First-principles data

SnSrHf₂O₆ [Amm2] by PBE (remark: doubtful: it includes the strain energy of another functional's geometry) => E_f -2.86 eV per atom
AuAg₃In₄ [P3m1], +0.8% uniaxial strain along [0001] by PBEsol => average transverse strain -0.387 %
Tl₃NbSe₄ [I4̄3m], +2% biaxial strain in the (110) plane by SevenNet-0 (machine-learned potential) => E(ε) − E(0) 0.460 meV/atom, average in-plane stress (σ_xx + σ_yy)/2 (tensile > 0) 0.128 GPa
ordered Hf₀.₂₅Ti₀.₇₅O₂ [Cmmm], -1% biaxial strain in the (001) plane by PBEsol (remark: without LO-TO splitting) => highest phonon wavenumber at q = 0 (without LO–TO splitting) 818 cm⁻¹
CoAu2AgSn4 [P2/m], +1% uniaxial strain along [010] by PBEsol => first-shell Ag bond distance (max.) 2.826 Å, average transverse strain -0.372 %
CdZnSSe [Pmm2], +2.25% biaxial strain in the (100) plane, other dimensions held by HSE06@PBE => calculated lowest direct band-gap energy E_dir 1.692 eV; vs expt.: Cd0.5Zn0.5S0.5Se0.5 (wurtzite, P63mc): band gap 2.45 eV (film, 300 K, optical transmission)
Ru₃Co₅ [Pmm2] by PBE => mean atomic volume 11.9 Å^3/atom
SrCaHf₂O₆ [I4̄2m] by MACE-MPA-0 (machine-learned potential) (remark: without LO-TO splitting) => highest phonon wavenumber at q = 0 (without LO–TO splitting) 799 cm⁻¹
Ta₂W₂CN₃ [Cm] by LDA => calculated band gap 0.00 eV
NaLiMn2O4 [P2], -2% uniaxial strain along [001] by PBEsol => hole eff. mass (directional harmonic avg.) 0.918 mₑ, largest local magnetic moment (spin contribution) 2.983 μ_B, E(ε) − E(0) 2.355 meV/atom, tension-positive uniaxial stress -3.822 GPa
zincblende InSb [F4̄3m] by PET-OMat-S (machine-learned potential) => VRH shear modulus G 16.37 GPa, aggregate Young's modulus Y (VRH) 42.89 GPa, C11 50.18 GPa, C12 31.24 GPa, C44 23.62 GPa, ν_VRH 0.310; vs expt.: shear modulus 22.1 GPa (isotropic average of measured elastic constants), Young's modulus 61.9 GPa (zincblende, isotropic polycrystal average), C11 66.99 GPa (zincblende, single crystal, 300 K), C12 36.45 GPa (zincblende), C44 30.27 GPa (zinc blende, 300 K), Poisson's ratio 0.298 (isotropic average of measured elastic constants)
B2 TiRu, +1% uniaxial strain along [001] by SevenNet-l3i5 (machine-learned potential) (remark: without LO-TO splitting) => highest phonon wavenumber at q = 0 (without LO–TO splitting) 151 cm⁻¹
VNbCP [P-6m2] by PET-MAD-S 1.6 (machine-learned potential) => bulk modulus K 222 GPa
Pb₈SnSiGe₂ [I4/mmm] by PET-OMat-S (machine-learned potential) => VRH shear modulus G 3.46 GPa, aggregate Young's modulus Y (VRH) 10.09 GPa, C11 49.10 GPa, C12 35.52 GPa, C13 33.80 GPa, C33 49.22 GPa
GeSe, isolated sheet, +0.75% biaxial strain in its plane by PBE => valence band maximum below the vacuum level 5.18 eV
ScNbZr₂H₆ [Amm2], at 1.5 GPa by rVV10 => mean atomic volume 10.3 Å^3/atom
rocksalt TaC, +2.25% biaxial strain in the (110) plane by PET-OMat-S (machine-learned potential) => mean atomic volume 11.5 Å^3/atom; vs expt.: unstrained TaC (Fm-3m): volume 11.04 Å³/atom (diffraction)
W₂Mo₂S₇Se [P3m1] by PBE+D3(BJ) => mean atomic volume 17.6 Å^3/atom
SiO₂ [P6₂22], at 5 GPa by LDA => m_e* 0.60 mₑ; vs expt.: SiO2 (amorphous): electron mass 0.5 m_e (film, tunnelling effective mass, thermally grown thin oxide, Fowler-Nordheim tunnelling)
NaAgO₂ [C2/m] by PBEsol => calculated lowest direct band-gap energy E_dir 1.045 eV
HfSnSi₂O₈ [I4̄m2] by SevenNet-0 (machine-learned potential) (remark: without LO-TO splitting) => highest phonon wavenumber at q = 0 (without LO–TO splitting) 967 cm⁻¹
BaSrCrBiSe₆ [F4̄3m] by r²SCAN => calculated band gap 0.00 eV
L1₁-ordered PtCu, +1% biaxial strain in the (0001) plane by MEAM (force field) => mean atomic volume 13.9 Å^3/atom
Y2PdZnSn4 [P4/mmm] by PET-OMat-S (machine-learned potential) => VRH shear modulus G 23.20 GPa, aggregate Young's modulus Y (VRH) 62.15 GPa, C11 83.42 GPa, C12 59.11 GPa, C13 49.98 GPa, C33 95.66 GPa